First-principles data

YPd$_2$Ge$_2$ (I4/mmm, no. 139), +0.5% uniaxial strain along [100]
functional: DFT-PBEsol
volume: 17.8 Å³/atom

TaNb$_2$Pd$_3$ (P4/mmm, no. 123)
functional: MACE-MPA-0 (machine-learned potential)
volume: 16.3 Å³/atom

BaMgGe (P4/nmm, no. 129)
functional: DFT-PBEsol
volume: 27.8 Å³/atom
lab value: volume 28.42 Å³/atom (diffraction)

MoRu4Co (R3)
functional: DFT-PBEsol
volume: 13.1 Å³/atom

MgZn$_5$O$_6$ (P31m, no. 157)
functional: rigid-ion Morse (force field)
volume: 11.7 Å³/atom

BaSr$_3$Co$_2$Pd$_2$N$_2$ (Fmmm, no. 69)
functional: DFT-HSE06
volume: 20.9 Å³/atom

Ag$_2$HgSiSe$_4$ (Pmn2$_1$, no. 31)
functional: r2SCANh+SOC
volume: 25.6 Å³/atom

NbMo (Cmmm, no. 65)
functional: r2SCAN-L
volume: 16.8 Å³/atom